| Crystal | Symmetry | Case | Functional | Remark | Result | measured |
|---|---|---|---|---|---|---|
| orthorhombic Ru5Nb(100) slab | Cmmm, orthorhombic | 7.6 Å slab | vdW-DF3-opt1 | doubtful: the average over energy may be far from the value at the Fermi level itself, and can even change the other way | DOS within ~0.2 eV of E_F 1.415 states/eV per atom | - |
| tetragonal Co2CsS2(100) slab | I4/mmm, tetragonal | 3.7 Å slab | vdW-DF-cx+SOC | - | total magnetic moment per atom 0.17 μB/atom | - |
| CoPt2Ni3 | Cm | - | GGA-PBEsol | - | bulk modulus K 244 GPa | - |
| rhombohedral Pt2Nb3Zr3 | R32, rhombohedral | - | LDA | doubtful: it includes the strain energy of another functional's geometry | ΔE_f -0.51 eV per atom | - |
| monoclinic In4S3Se3 | Pm, monoclinic | 2D slab, 2-layer-thick film | r²SCAN+D3(BJ) | doubtful | electron affinity χ 4.42 eV | - |
| tetragonal SnAg5Mg4(110) slab | P4/mmm, tetragonal | 4.8 Å slab | r²SCAN+D3(BJ)-ATM | - | calculated energy gap 0.00 eV | - |
| Pd2B | Pnnm | (110) surface, 6.9 Å film | vdW-DF | - | workfunction 4.29 eV | - |
| rhombohedral Zr2PS2 | R-3m, rhombohedral | - | HSE06+D3(BJ) | doubtful: it includes the strain energy of another functional's geometry | ΔE_f -1.73 eV per atom | - |
| cubic AlRuVTa(110) slab | F-43m, cubic | 4.4 Å slab | v2-sregTM | - | total magnetic moment per atom 0.61 μB/atom | - |
| V4W | R-3m | (0001) surface, 13.0 Å film | GGA-PBEsol | - | DOS within ~0.2 eV of E_F 1.449 states/eV per atom | - |
| hexagonal RhTiP(10-10) slab | P-62m, hexagonal | 21.5 Å slab | MS-PBEl | - | workfunction 3.57 eV | - |
| cubic palladium ditelluride (PdTe2) | Pa-3, cubic | Bi-on-Te substitution, 1 of 16 replaced | SCAN | doubtful: it includes the strain energy of another functional's geometry | energy of substitution 0.14 eV | - |
| monoclinic trivanadium tetrasulfide (V3S4) | C2/m, monoclinic | (010) surface, 4.8 Å slab | r²SCAN | not the ground state | surface energy σ 0.83 J/m^2 | - |
| tetragonal RuMo4Nb5 | P4/mmm, tetragonal | - | SevenNet-l3i5 (machine-learned potential) | - | lowest zone-center optical phonon frequency (negative if imaginary) 44.84 cm^-1 | - |
| Ag2Se | Pnma | (010) surface, 9.6 Å film | HSE | - | ionization potential (IP) 5.88 eV | - |
| tetragonal NbHf2Ge | P4/mmm, tetragonal | - | GGA-PBEsol | - | elastic Debye temperature θ_D 272.6 K | - |
| tetragonal Ta2HfN | P4/nmm, tetragonal | - | HSE | - | DOS within ~0.4 eV of E_F 0.469 states/eV per atom | - |
| tetragonal Ga2NbMg | P4/mmm, tetragonal | neutral Mg monovacancy, 32-atom supercell | HISS | - | DOS within ~0.4 eV of E_F 0.305 states/eV per atom | - |
| Pb5Cd2Se2Te5 | Cm | Sb substituting for Te (site 4 of 5), 1 in 15 | GGA-PBEsol | doubtful | cell spin magnetic moment 0.246 μB; maximum spin magnetic moment on a single atom 0.038 μB | - |
| In3Al2N3As2 | Cm | neutral Al vacancy (3-fold site), 30-atom cell | r²SCAN | - | mean radial displacement of the defect's first coordination shell (positive outward) 0.525 angstrom; max. displacement of host atoms 0.659 angstrom | - |
| tetragonal CuRu2NbTa2 | P4mm, tetragonal | - | GGA-PBEsol | - | ΔE_f -0.12 eV per atom | - |
| cubic Ir3Mn | Pm-3m, cubic | - | SOGGA | - | calculated energy gap 0.00 eV | - |
| cubic AlPt3 | Pm-3m, cubic | - | MS1 | - | volume per atom 14.3 Å3/atom | - |
| orthorhombic Si2CSn(100) slab | Fmm2, orthorhombic | 16.5 Å slab | GGA-PBEsol | - | ionization potential (IP) 4.75 eV | - |
| monoclinic Fe2ScYCGe2 | Cm, monoclinic | - | GGA-PBEsol | - | DOS within ~0.2 eV of E_F 0.556 states/eV per atom; VRH shear modulus G 72.69 GPa; isotropic Young's modulus in the Voigt–Reuss–Hill (VRH) scheme 184.9 GPa; VRH Poisson's ratio 0.272; speed of sound (longitudinal, polycrystalline) 5.993 km s⁻¹; polycrystalline shear wave velocity 3.355 km s⁻¹ | - |
| monoclinic Ir2VTe3Se3 | Cm, monoclinic | - | HSE | - | calculated energy gap 0.00 eV | - |
| CdZn3O4 | R-3m | Al substituting for Zn (site 2 of 2), 16.7% Al | MS0 | doubtful | cell spin magnetic moment 0.120 μB; maximum spin magnetic moment on a single atom 0.037 μB | - |
| orthorhombic TaCa3N3(001) slab | Cmcm, orthorhombic | 12.7 Å slab | HISS | - | electron affinity χ 2.68 eV | - |
| monoclinic HgZnCu4Ge2S2Se6 | Cm, monoclinic | - | GGA-PBEsol | - | ΔE_f -0.31 eV per atom | - |
| Ba2BiTaO6 | R-3 | Sr substituting for Ba, 1 in 8 | HSE | - | calculated widest gap in the density of states around E_F 3.771 eV; calculated energy separation between the highest filled and lowest empty states 3.771 eV | Ba2BiTaO6 (R-3): band gap 3.2 eV (film, 40 nm, optical absorption) |
| monoclinic ScBr2I | C2/m, monoclinic | - | optPBE-vdW | - | calculated smallest direct gap 2.619 eV | - |
| BiAsS3 | Pnma | - | r²SCAN+rVV10 | doubtful: it relaxed to a cell whose proportions differ from the given one's by over 8% | calculated smallest direct gap 1.117 eV | - |